Calculated properties

When a substitutional calcium impurity in gold (x_Ca = 6.25%) is calculated with DFT-LDA, the density of states N(E) averaged over approximately EF ± 0.4 eV is 0.295 states/eV per atom.

We ran HSE06 hybrid DFT on a cadmium-for-gold substitution in LaAu2Ge2 (I4/mmm) (1 of 10 replaced) and found that its density of states N(E) averaged over approximately EF ± 0.4 eV is 0.205 states/eV per atom.

We ran r2SCAN meta-GGA on neutral antisite ruthenium on the sodium sublattice in Na2RuF6 (P-31m) (cell size N_atoms = 27) and found that its average outward breathing displacement of the defect's nearest neighbours is -0.197 angstrom and its maximum displacement of a host atom from its unrelaxed position is 0.270 angstrom.

We ran r2SCAN+rVV10+SOC on Hf6MoAl (I4/mmm) (remark: doubtful: it includes the strain energy of another functional's geometry) and found that its formation enthalpy is -0.1 eV per atom.

We ran DFT (PBEsol) on neutral antisite rhodium on the aluminum sublattice (next to 8 Rh) in Rh3PtAl4 (P4/mmm) (cell size N_atoms = 32) and found that its density of states N(E) averaged over approximately EF ± 0.4 eV is 0.436 states/eV per atom.

When a sulfur-for-selenium substitution in Cs2NbSeCl5 (I4mm) (1 of 4 replaced) is calculated with r2SCAN meta-GGA, the substitution energy is -0.4 eV.

We ran OFR2 on neutral hydrogen in an interstitial position in ZrTa2Ir9 (P4/mmm) (cell size N_atoms = 24) and found that its density of states N(E) averaged over approximately EF ± 0.4 eV is 0.413 states/eV per atom.

We ran DFT-LDA on the (100) surface of SrCa2Ga2 (I4/mmm) (14.5 Å film) and found that its density of states N(E) averaged over approximately EF ± 0.2 eV is 0.869 states/eV per atom.

We ran HSE06 hybrid DFT on bismuth niobate (I41/a) and found that its volume is 13 A^3/atom. Measurements on BiNbO4 (P-1) find a volume of 13.55 Å³/atom (diffraction).

When neutral oxygen in an interstitial position in Hf2Se3Te (P2/m) (24-atom supercell, elemental reference states) is calculated with rVV10, the E_f is -2.4 eV.

When a neutral nickel-site vacancy (site 1 of 4) in MoNi9Ga2 (P4/mmm) (48-atom supercell, elemental reference states) is calculated with r2SCAN+rVV10, the E_f is 1.9 eV.

When a neutral Al vacancy (site 1 of 3) in SrY2Al9 (R-3m) (48-atom cell) is calculated with MS-PBEl, the density of states N(E) averaged over approximately EF ± 0.4 eV is 0.430 states/eV per atom.

When Mg6IrBi2 (P31m) is calculated with HSE06 hybrid DFT, the density of states N(E) averaged over approximately EF ± 0.4 eV is 0.241 states/eV per atom.

When Ga6As5Sb (Cm) is calculated with MACE-MPA-0 (machine-learned potential), the compression modulus is 47 GPa.

We ran r2SCAN+SOC on a (010)-oriented surface of SrRhBi (P21/m) (9.0 Å thick film) and found that its vacuum work function is 3.8 eV.

When Sc substituting for Nb in D022 NbAl3 (I4/mmm) (11.1% Sc) is calculated with TM, the density of states N(E) averaged over approximately EF ± 0.4 eV is 0.227 states/eV per atom.

When a (110)-oriented surface of Nb2CrRu (P4/mmm) (6.6 Å thick film) is calculated with mBEEF, the density of states N(E) averaged over approximately EF ± 0.2 eV is 0.731 states/eV per atom, the spin polarization ratio near the Fermi energy is -21.29 % and the maximum local spin moment is 2.986 Bohr magnetons.

We ran r2SCAN+SOC on a magnesium-for-indium substitution in ScIr2In (Fm-3m) (1 of 8 replaced) and found that its density of states N(E) averaged over approximately EF ± 0.4 eV is 0.161 states/eV per atom.

When a bismuth-for-titanium substitution in K2TiNbO6 (P4mm) (1 of 4 replaced) is calculated with r2SCAN-L, the density of states N(E) averaged over approximately EF ± 0.4 eV is 0.414 states/eV per atom, the M_tot per cell is 0.000 Bohr magnetons and the maximum local spin moment is 0.000 Bohr magnetons.

When PtCoAl3 (P21/m) is calculated with PET-OMat-S (machine-learned potential), the compression modulus is 140 GPa.

We ran r2SCAN+SOC on a neutral antimony-site vacancy (site 1 of 2) in In7PAs4Sb2 (R3m) (42-atom supercell, elemental reference states) (remark: doubtful: it includes the strain energy of another functional's geometry) and found that its E_f is 1.9 eV.

We ran HSE06 hybrid DFT on a (010)-oriented surface of ZnAl3 (C2/m) (8.4 Å thick film) and found that its density of states N(E) averaged over approximately EF ± 0.2 eV is 0.341 states/eV per atom.

We ran HSE06 hybrid DFT on a hydrogen-for-oxygen substitution in Ba2ZrRuO6 (I4/mmm) (1 of 18 replaced) and found that its substitution energy is 2.7 eV.

When a nickel-for-cobalt substitution in Co2Pd9Au (P4/mmm) (1 of 8 replaced) is calculated with DFT (PBEsol), the length of lattice vector a is 3.841 angstrom, the lattice parameter c is 11.55 angstrom, the ⟨d⟩ from the doped site to its 12 NNs is 2.695 angstrom and the change in average atomic volume is -0.058 %.

We ran r2SCAN+SOC on a (100)-oriented surface of BaPt2Zn2 (I4/mmm) (6.5 Å thick film) (remark: doubtful) and found that its vacuum work function is 3.5 eV.

We ran HSE06 hybrid DFT on a (10-10)-oriented slab of La6AlSb2 (thickness: approx. 7 Å, indexing: ordered cell, substitution: Lu for outermost La) and found that its calculated energy gap is 0.0 eV.

When NaSr2O6At (Fm-3m) is calculated with HSE06 hybrid DFT, the longitudinal acoustic velocity (polycrystalline average) is 5.058 km/s, the speed of sound (shear waves, polycrystal) is 2.889 km/s and the Debye temperature derived from elastic moduli is 394.1 K.

When CuCd2InS4 (I-42m) is calculated with vdW-DF3-opt1, the volume is 23 A^3/atom.

When a bromine-for-phosphorus substitution (site 2 of 2) in cadmium diphosphide (Pna21) (1 of 16 replaced) is calculated with r2SCAN meta-GGA, the substitution energy is 0.3 eV.

When Fe2PtNiN (P4/mmm) is calculated with r2SCAN meta-GGA, the length of lattice vector a is 3.856 angstrom and the lattice parameter c is 3.785 angstrom.

When Sr2Sn3O8 (C2/m) is calculated with DFT (PBEsol), the calculated maximum gap around the Fermi energy is 2.430 eV and the calculated E_gap (HOMO-LUMO) is 2.430 eV.

When a (100)-oriented surface of Y2Au2Sn (P42/mnm) (11.7 Å thick film) is calculated with PET-MAD-S 1.6 (machine-learned potential), the surface energy is 1.3 J/m2.